Formula	Symmetry	System	Theory	Remark	Volume [Å³/atom]	measured
Hf2ZrVSe8	P-3m1	-	PBE+D3(BJ)	-	22.9	-
simple cubic Se	Pm-3m	-	PET-OMat-S (machine-learned potential)	-	22.8	Se (P21/c): volume 29.25 Å³/atom (150 K, diffraction)
SnTe2 (tin ditelluride)	Fd-3m	-	DFT-LDA	-	30.7	-
Sn (tin)	P63/mmc	-	SCAN	-	35.2	Sn (I41/amd): volume 27.05 Å³/atom (diffraction)
Zr5HfN6	Pmmm	-	DFT (PBEsol)	-	11.7	-
Rb2PdF6	Fm-3m	-	DFT (PBEsol)	-	17.4	volume 17.48 Å³/atom (diffraction)
ordered HfTa0.5Nb0.5C2	Cmmm	-	DFT (PBE)	-	11.8	-
Ca3Ga8	Immm	+1% biaxial strain in the (001) plane	PET-OMat-S (machine-learned potential)	-	22.5	-
SnTiTe4	P-3m1	at 3 GPa	DFT-LDA	-	25.6	-
V3Ti2Ge3	P63/mcm	-	DFT (PBEsol)	-	14.6	-
IrAl5	R-3c	-1.6% biaxial strain in the (0001) plane	PET-OMat-S (machine-learned potential)	-	15.1	-
GeSc2Se2Te2	I-4m2	+3% uniaxial strain along [100]	DFT (PBEsol)	-	26.2	-
Pb3STe2	I4/mmm	-1.2% uniaxial strain along [001]	DFT (PBE)	-	32.8	-
NaYF4 (sodium yttrium fluoride)	R-3m	-	DFT-LDA	-	12.9	-
TaWC2	R-3m	-	DFT (PBE)	-	10.9	-
Au4Ag	C2/m	-	DFT (PBEsol)	-	16.9	-
CuAuRe2O8	I-4	-	DFT (PBEsol)	-	12.9	-
LiErSe2	R-3m	-	DFT (PBE)	-	23.1	-
ordered In0.5Ga0.5P0.5As0.5	Pmm2	-	PET-OMat-S (machine-learned potential)	-	25.1	-
RbSrLaTeO6	F-43m	-	DFT (PBE)	doubtful	16.1	-
LaLu2NbO7	Cmcm	-	DFT (PBE)	-	13.3	-
LuYAl2O6	P4/mmm	-	DFT (PBEsol)	-	9.9	-
CdAgCu	Imma	+2% biaxial strain in the (010) plane	DFT (PBEsol)	-	16.6	-
Ge5C3	P3m1	at 12 GPa	DFT (PBEsol)	-	12.4	-